Calculated properties

compound & space group & case & method & remark & result & experiment \\
\hline
AgCu15Al4 & P4/mmm & - & PET-OMat-S (machine-learned potential) & - & elastic constant C44 76.34 GPa; Poisson's ratio (Hill average) 0.340 & - \\
rhombohedral Mg2RuFeO6 & R3 & Ru_Fe (q = 0), periodic cell with 40 atoms & DFT (PBEsol) & doubtful & net spin moment of the cell 6.055 μB; largest spin moment on one atom 3.219 μB & - \\
half-Heusler ZrNiGe & F-43m & - & rVV10 & - & hole mass (harmonic mean over directions) 0.591 m_e & - \\
BaIrNiCu & R3m & (11-20) surface, 8.4 Å film & HISS & - & density of states within about 0.2 eV of the Fermi level 0.318 states/eV per atom & - \\
cubic GaFe3N4 & P-43m & - & PBEsol+SOC & - & density of states within about 0.4 eV of the Fermi level 0.676 states/eV per atom & - \\
rhombohedral Mg2Pb2SnS5(11-20) surface & R3m & film 7.9 angstroms in thickness & vdW-DF2 & doubtful: the cells may differ in a second way, such as a distortion that only some of them made, so their differences needn't come from the stated change & electron affinity 3.6 eV & - \\
trigonal YCo2P2 & P-3m1 & - & PBEsol+DMFT & - & largest lasting moment of a d shell in the paramagnet 0.146 μB; largest instantaneous moment of a d shell 1.407 μB & - \\
monoclinic LaCu2F6(110) surface & C2/m & film 7.4 angstroms in thickness & DFT (r2SCAN) & - & mean distance to the nearest neighbour 2.007 Å; distance between the film's outermost nuclei 5.945 Å; shortest distance between two atoms 1.892 Å & - \\
Ta5V5Ge6 & Amm2 & - & r²SCAN+SOC & - & density of states within about 0.4 eV of the Fermi level 0.582 states/eV per atom & - \\
Ga2TeSe & C2/m & sheet, 3 layers & HSE12 & doubtful & mean electron effective mass 0.21 m_e & - \\
corundum-type V2O3 & - & - & DFT (LDA) & - & net magnetic moment 0.4 μB/atom & - \\
monoclinic BaGa4O7 & C2/c & S_O (site 3 of 4), site fraction 1/14 & DFT (r2SCAN) & - & lattice constant a 13.56 Å; lattice constant b 9.664 Å; lattice constant c 5.799 Å; mean distance from the doped site to its 2 nearest neighbours 2.233 Å; change in volume per atom 2.460 % & - \\
CoGa5 & I4/mcm & - & DFT (PBEsol) & - & density of states within about 0.4 eV of the Fermi level 0.385 states/eV per atom & - \\
AgHS & Aem2 & sheet, 1 layer & rev-vdW-DF2 & doubtful: it includes the strain energy of another functional's geometry & formation energy -0.1 eV/atom & - \\
orthorhombic PtAuAg2 & Pmm2 & - & EAM (force field) & - & volume 16 Å³/atom & - \\
rock-salt HfC & Fm-3m & Bi substituting for Hf, 1 in 16 & hybrid DFT (HSE06) & - & substitution energy 8.5 eV & - \\
YSi2 & P6/mmm & Al substituting for Si, 1 in 24 & DFT (PBEsol) & - & density of states within about 0.4 eV of the Fermi level 0.509 states/eV per atom & - \\
hexagonal Co5Ni & P-62m & - & hybrid DFT (HSE06) & - & theoretical band gap 0.0 eV & - \\
orthorhombic Hf3Ti2NbCoSb2 & Amm2 & - & r²SCAN+rVV10 & - & formation energy -0.4 eV/atom & - \\
orthorhombic ordered BaS0.2Se0.8 & Immm & Cl_Se (site 2 of 2), site fraction 1/20 & hybrid DFT (HSE06) & - & substitution energy 0.3 eV & - \\
CoCl3 & - & sheet & hybrid DFT (HSE06) & - & ionization energy 8.3 eV & - \\
monoclinic Ca3Zn4 & C2/m & In_Zn (8-fold site), site fraction 1/20 & r²SCAN+SOC & - & density of states within about 0.4 eV of the Fermi level 0.628 states/eV per atom & - \\
hexagonal Fe3Sn & P63/mmc & - & vdW-DF2 & - & density of states within about 0.4 eV of the Fermi level 0.643 states/eV per atom; spin polarisation near the Fermi level -19.24 %; largest spin moment on one atom 2.296 μB & ordered moment 2.27 μB (D0_19, for Fe, 77 K) \\
rhombohedral ordered Sc0.625In0.375N & R3m & Al_In (site 1 of 3), site fraction 1/9 & DFT (r2SCAN) & - & theoretical widest gap near the Fermi level 1.148 eV; theoretical gap between filled and empty levels 1.148 eV & - \\
Y3Ni2AuIn3 & P31m & neutral Ni vacancy, 27-atom cell, from the pure elements & DFT (r2SCAN) & - & formation energy 1.1 eV & - \\
orthorhombic BaAg2InSn & Imm2 & - & DFT (PBEsol) & - & bulk modulus 54 GPa & - \\
hexagonal NbNi2Al & P63/mmc & - & PET-OMat-S (machine-learned potential) & without LO-TO splitting & highest zone-center phonon frequency 371 cm-1 & - \\
Mn3Pt4Ni4 & Immm & - & DFT (PBEsol) & - & density of states within about 0.4 eV of the Fermi level 1.354 states/eV per atom; spin polarisation near the Fermi level 31.99 %; largest spin moment on one atom 3.130 μB & - \\
layered LiNbO2 & - & Ni_Nb, site fraction 1/8 & DFT (PBEsol) & doubtful: the moment doesn't fit the electron count, so bands are partly filled on this k-mesh & theoretical gap between filled and empty levels 0.000 eV & - \\
orthorhombic Sc6Zn5Sn(010) surface & Cmmm & film 21.3 angstroms in thickness & hybrid DFT (HSE06) & - & theoretical band gap 0.0 eV & - \\
trigonal Mg2B & P-3m1 & - & rev-vdW-DF2 & - & density of states within about 0.4 eV of the Fermi level 0.293 states/eV per atom & - \\
monoclinic La2CrO6 & C2/c & F_O (site 3 of 3), site fraction 1/24 & hybrid DFT (HSE06) & - & theoretical widest gap near the Fermi level 2.054 eV; theoretical gap between filled and empty levels 2.054 eV; net spin moment of the cell 1 μB; largest spin moment on one atom 0.835 μB & undoped La2CrO6 (C2/c): band gap 2.39 eV (powder, diffuse reflectance absorption edge) \\